Calculations on HfO2 (Pbca, No. 61) with vdW-DF3-opt1 yield a volume per atom of 13.0 Å³/atom. In experiments on HfO2 (Pbca), the volume is 11.04 Å³/atom (diffraction).